First-principles data

With optPBE-vdW, we obtain for CdInSbS (Cm) a cell volume per atom of 31.8 Å^3/atom.

In experiments on GaTe (C2/m), the volume is 29.94 Å³/atom (diffraction). With DFT-LDA, we obtain for hexagonal GaTe a cell volume per atom of 28.4 Å^3/atom.

As measured, InN (P63mc) has a volume of 15.39 Å³/atom (diffraction). Calculations on cubic InN with HSE yield a cell volume per atom of 15.5 Å^3/atom.

With HSE, we obtain for LaPtSiN (P4/nmm) a cell volume per atom of 16.5 Å^3/atom.

Calculations on Ag3ScIn2Te6 (C2) with GGA-PBEsol yield a cell volume per atom of 32.8 Å^3/atom.

Calculations on Cd2Zn3SSe4 (R3m) (-3% biaxial strain in the (11-20) plane) with HSE yield a cell volume per atom of 23.9 Å^3/atom.

With MACE-MPA-0 (machine-learned potential), we obtain for Mn2Fe2PdPt (P2/m) (remark: not the ground state) a cell volume per atom of 13.7 Å^3/atom.

Calculations on TiTaGe2As2 (P4mm) with TM yield a cell volume per atom of 16.4 Å^3/atom.

With GGA-PBEsol, we obtain for Cd2SiS4 (I-42m) a cell volume per atom of 23.9 Å^3/atom.

In experiments on unstrained CuInO2 (R-3m), the volume is 13.60 Å³/atom (diffraction). With PET-MAD-S 1.6+D3(BJ) (machine-learned potential), we obtain for delafossite CuInO2 (R-3m) (+0.5% uniaxial strain along [0001]) a cell volume per atom of 13.5 Å^3/atom.

Calculations on Cu3Si (I4/mmm) with HSE12 yield a cell volume per atom of 12.0 Å^3/atom.

Calculations on Ta4Cu3 (P6/mmm) with r²SCAN yield a cell volume per atom of 15.1 Å^3/atom.

With HSE, we obtain for SrCuH4 (I4/mcm) a cell volume per atom of 12.3 Å^3/atom.

Calculations on Hf3SnO8 (I-42m) (+1.2% biaxial strain in the (001) plane) with r²SCAN yield a cell volume per atom of 11.4 Å^3/atom.

Calculations on Y3CoAl3Si2 (P-62m) with SG4 yield a cell volume per atom of 18.3 Å^3/atom.

With GGA-PBEsol, we obtain for Sb3Te2 (R-3m) a cell volume per atom of 30.3 Å^3/atom.

With GGA-PBEsol, we obtain for HfNiCuIn (F-43m) a cell volume per atom of 15.3 Å^3/atom.

With r²SCAN+rVV10, we obtain for Sn2TiTe6 (C2/m) a cell volume per atom of 30.9 Å^3/atom.

Calculations on ordered Cs0.2K0.8H (C2/m) (-1% biaxial strain in the (001) plane) with r²SCAN yield a cell volume per atom of 24.2 Å^3/atom.

With GGA-PBEsol, we obtain for BaAg2PtSi (I4mm) a cell volume per atom of 21.1 Å^3/atom.

Calculations on ZnSeF (C2) with r²SCAN+D3(BJ)-ATM yield a cell volume per atom of 20.2 Å^3/atom.

Calculations on MgZnO2 (Cmmm) (+0.75% biaxial strain in the (001) plane) with GGA-PBEsol yield a cell volume per atom of 12.5 Å^3/atom.

With r²SCAN+D3(BJ)+SOC, we obtain for Mg3PdZn2 (P4/mmm) a cell volume per atom of 16.3 Å^3/atom.

Calculations on NiCuGa (Amm2) with HSE yield a cell volume per atom of 14.3 Å^3/atom.